Simulation summary

formula & space group & case & method & remark & result & measured \\
\hline
SrCu$_{2}$S$_{2}$ & Fmmm & - & r2SCAN meta-GGA & - & density 4.67 g cm⁻³; signed distance to the hull of all other phases (positive above) 105 meV atom⁻¹; energy of cohesion 4.11 eV per atom & - \\
URuGe & Pnma & - & r2SCAN meta-GGA & the crystal is unstable & energy release (−ΔE) for reaction with water ice 3.42 eV per molecule & - \\
Mn$_{2}$NiSi$_{6}$ & Pmmm & - & r2SCAN meta-GGA & - & B$_{0}$ 185 GPa & - \\
CsBaCl$_{3}$ & Cmcm & - & r2SCAN+rVV10 & - & magnetization M 0.00 Bohr magnetons per atom & - \\
Rh$_{7}$Te & P4/nmm & - & DFT (PBE) & - & average volume per atom 16.9 A^3/atom & - \\
costibite (cobalt antimony sulfide) & - & - & HSE06 hybrid DFT & - & computed band-gap energy 0.59 eV & CoSbS (Pbca): band gap 0.69 eV (polycrystal, Arrhenius slope of the intrinsic resistivity above 700 K) \\
NaBH$_{4}$ (sodium tetrahydroborate) & P4$_{2}$/nmc & - & r2SCAN meta-GGA & - & modulus of rigidity (G) 12.1 GPa; modulus of elasticity in tension 31 GPa & - \\
AgSbSe2 & P-3m1 & - & HSEsol & - & computed band-gap energy 0.30 eV & AgSbSe2 (Fm-3m): band gap 0.58 eV (298 K) \\
Cs2NaAl3F12 & P4332 & - & r2SCAN0 & - & computed band-gap energy 10.55 eV & - \\
LiMn6Ga2Ge4 & P6/mmm & - & DFT (PBE) & - & highest magnetic moment on any atom 2.24 Bohr magnetons; magnetization 0.82 T; magnitude of the spin polarisation P at the Fermi energy 10 %; energy advantage of parallel spin alignment over the best alternative arrangement 21 meV per magnetic atom & - \\
FePO$_{4}$ (iron(III) phosphate) & P2 & - & r2SCAN meta-GGA & - & highest magnetic moment on any atom 3.77 Bohr magnetons; magnetization 0.00 T; energy advantage of parallel spin alignment over the best alternative arrangement -28 meV per magnetic atom & FePO4 (Pnma): ordered moment 4.15 μB (for Fe, at 2 K, by neutron diffraction, on a powder) \\
Ta$_{3}$Ni & I$\bar{4}$ & - & DFT (PBE) & - & average volume per atom 16.6 A^3/atom & - \\
cubic calcium titanium oxide & - & - & r2SCANh & - & average volume per atom 11.3 A^3/atom & CaTiO3 (Pnma): volume 11.17 Å³/atom (diffraction) \\
Mn2O3 & Fdd2 & double counting: following, kelvin: 600 & PBEsol+DMFT at 600 K & - & magnetic-ion PDOS normalized to the total DOS at the poorer DMFT gap edge (0 when the gap is absent or determined by a wide band) 66 % & - \\
K$_{4}$Cr$_{3}$F$_{12}$ & P4/mmm & - & DFT (PBE) & - & highest magnetic moment on any atom 2.90 Bohr magnetons; magnetization 0.41 T; magnitude of the spin polarisation P at the Fermi energy 100 %; energy advantage of parallel spin alignment over the best alternative arrangement 16 meV per magnetic atom & - \\
FeWO$_{4}$ (iron(II) tungstate) & P2/c & - & DFT (PBE) & - & density 6.71 g cm⁻³; signed distance to the hull of all other phases (positive above) 82 meV atom⁻¹; energy of cohesion 6.03 eV per atom; total DOS at the Fermi energy 0.56 per eV per atom & density 7.51 g/cm³ (ferberite) \\